Simulation summary

## USi3 (Pm-3m)
MACE-MPA-0 (machine-learned potential) results
volume: 16.3 Å³/atom
experiment: volume = 16.36 Å³/atom (diffraction)

## Bi12TiO20 (I23)
r2SCAN results
volume: 16.2 Å³/atom
experiment: volume = 16.09 Å³/atom (293 K, diffraction)

## Mn6PdFe2 (C2/m)
SevenNet-0 (machine-learned potential) results
remark: not the ground state
volume: 11.5 Å³/atom

## CaGe4O9 (C2), -0.5% equibiaxial strain in (010)
MACE-MPA-0 (machine-learned potential) results
volume: 12.5 Å³/atom